Calculated properties

## BaAgSb (space group P6$_{3}$/mmc)
r2SCAN results
atomic volume: 31.8 Å³ per atom
lab value: volume 30.99 Å³/atom (diffraction)

## Ca$_{2}$AgMg (space group P2$_{1}$/m)
r2SCAN results
formation energy from the elements: -0.17 eV atom⁻¹

## SrEu$_{2}$Bi$_{2}$ (space group P-3m1)
HSE06 results
maximum local spin moment: 6.734 μB

## CdSnN$_{2}$ (space group I-42d)
vdW-DF2 results
remark: doubtful: it includes the strain energy of another functional's geometry
formation energy from the elements: 0.19 eV atom⁻¹

## Pt2Ni (space group I4/mmm)
r2SCAN results
total magnetic moment per atom: 0.58 μ_B/atom

## TaCoIr (space group Pmmm), 1:1 superlattice
PET-OMat-S (machine-learned potential) results
G$_{VRH}$: 118.7 GPa
aggregate Young's modulus Y (VRH): 308.2 GPa
Poisson's ratio from the Hill-averaged bulk and shear moduli: 0.298
longitudinal wave velocity of the polycrystalline aggregate: 4.961 km s⁻¹
v$_{t}$ (polycrystal): 2.661 km s⁻¹
Debye temperature (elastic): 364.8 K

## UNiP2 (space group P4/nmm)
PET-OMat-S (machine-learned potential) results
atomic volume: 15.8 Å³ per atom

## HfTaW$_{2}$Si$_{2}$ (space group Fmm2)
r²SCAN+SOC results
remark: doubtful: it includes the strain energy of another functional's geometry
formation energy from the elements: -0.38 eV atom⁻¹

## W2RhAg (space group P4/mmm)
HSE06 results
remark: doubtful: it includes the strain energy of another functional's geometry
formation energy from the elements: 0.47 eV atom⁻¹

## Y$_{6}$ZnCdN$_{2}$ (space group P4/mmm), 1:1 superlattice
r2SCAN results
atomic volume: 21.7 Å³ per atom

## ScTe (space group P6$_{3}$/mmc)
r²SCAN+D3(BJ)-ATM results
atomic volume: 25.0 Å³ per atom
lab value: volume 24.71 Å³/atom (293 K, diffraction)

## SrZnIn2Sn (space group I4mm)
r2SCAN results
density of states N(E) averaged over approximately E$_{F}$ ± 0.4 eV: 0.258 states/eV per atom

## Sr$_{2}$MgZnP$_{2}$F$_{2}$ (space group P-4m2), 1:1 superlattice
PET-MAD-S 1.6+D3(BJ) (machine-learned potential) results
Debye temperature (elastic): 382.6 K

## Ni4BC (space group P-6m2), 1 + 1 superlattice
PBEsol results
computed electronic band gap: 0.00 eV

## SrAgBiS$_{3}$ (space group P2$_{1}$/m)
SevenNet-0+D3(BJ) (machine-learned potential) results
atomic volume: 23.8 Å³ per atom

## PbMgSnSe$_{3}$ (space group P3m1)
PBEsol results
formation energy from the elements: -0.71 eV atom⁻¹

## NbSeSH (space group R3m), 1 + 1 superlattice
SevenNet-0+D3(BJ) (machine-learned potential) results
atomic volume: 17.0 Å³ per atom

## RbTlK$_{2}$Cd$_{2}$O$_{4}$ (space group P4mm), 2:2 superlattice
SCAN+rVV10 results
remark: doubtful: it includes the strain energy of another functional's geometry
formation energy from the elements: -1.09 eV atom⁻¹

## Ca$_{2}$Al$_{2}$Ga$_{2}$SnGe (space group Cmmm), 1:1 superlattice
PET-OMAD-S (machine-learned potential) results
B$_{0}$: 53 GPa

## ZrPtSi$_{2}$ (space group Cmcm)
r2SCAN results
formation energy from the elements: -0.89 eV atom⁻¹

## PbGe3C (space group Imm2)
PBEsol results
atomic volume: 19.3 Å³ per atom

## PdB (space group Pnma)
MN15-L results
computed electronic band gap: 0.00 eV

## NbMoAs$_{4}$ (space group P2/c), 2:2 superlattice
mBEEF results
density of states N(E) averaged over approximately E$_{F}$ ± 0.4 eV: 0.360 states/eV per atom

## NaLiB2C2 (space group P-6m2), 4 + 4 superlattice
SevenNet-l3i5 (machine-learned potential) results
atomic volume: 8.6 Å³ per atom